First-principles data

We ran GFN1-xTB (tight binding) on a neutral Se vacancy (site 3 of 3) in WMoSSe3 in Pmn21 (24-atom cell) (remark: doubtful: it relaxed to a cell whose proportions differ from the given one's by over 8%) and found that its theoretical widest gap near the Fermi level is 0.473 eV and its theoretical gap between filled and empty levels is 0.473 eV.
We ran HSE03 on triclinic Sn4S5Se3 in P1, #1 and found that its theoretical widest gap near the Fermi level is 1.157 eV and its theoretical gap between filled and empty levels is 1.157 eV. Experimentally, SnS1.25Se0.75 (alloy, P-3m1) has an optical gap of 1.71 eV (300 K, piezoreflectance).
When trigonal Zn2SSe in P3m1, #156 is calculated with PBEsol+D3(BJ), the theoretical widest gap near the Fermi level is 1.758 eV and the theoretical gap between filled and empty levels is 1.758 eV.
We ran DFT-PBEsol on an antimony-for-arsenic substitution (site 1 of 5) in rhombohedral Al2Ga3As5 in R3m, #160 (site fraction 1/20) and found that its theoretical widest gap near the Fermi level is 0.680 eV and its theoretical gap between filled and empty levels is 0.680 eV. When Al0.40Ga0.60As (alloy, F-43m) is measured, the band gap is 1.92 eV (film, 296 K, band-edge photoluminescence peak energy, composition by AES).
We ran DFT-PBE on cubic ZnMg3O4 in Pm-3m, #221 and found that its theoretical widest gap near the Fermi level is 2.119 eV and its theoretical gap between filled and empty levels is 2.119 eV.
We ran B3LYP on 2H-AlP and found that its theoretical widest gap near the Fermi level is 3.415 eV and its theoretical gap between filled and empty levels is 3.415 eV. In experiments on AlP (F-43m), the band gap is 2.45 eV (300 K, indirect absorption edge).
When a bismuth-for-sulfur substitution in trigonal W2SSe3 in P3m1, #156 (site fraction 1/4) is calculated with DFT-HSE06 (remark: doubtful: the moment doesn't fit the electron count, so bands are partly filled on this k-mesh), the theoretical widest gap near the Fermi level is 0.991 eV, the theoretical gap between filled and empty levels is 0.000 eV, the net spin moment of the cell is 0.514 μB and the largest spin moment on one atom is 0.108 μB.
When a neutral zirconium vacancy defect in monoclinic ZrGeSi4N8 in C2/m, #12 (periodic cell with 56 atoms) is calculated with DFT-PBEsol (remark: doubtful: the moment doesn't fit the electron count, so bands are partly filled on this k-mesh), the theoretical widest gap near the Fermi level is 0.983 eV and the theoretical gap between filled and empty levels is 0.000 eV.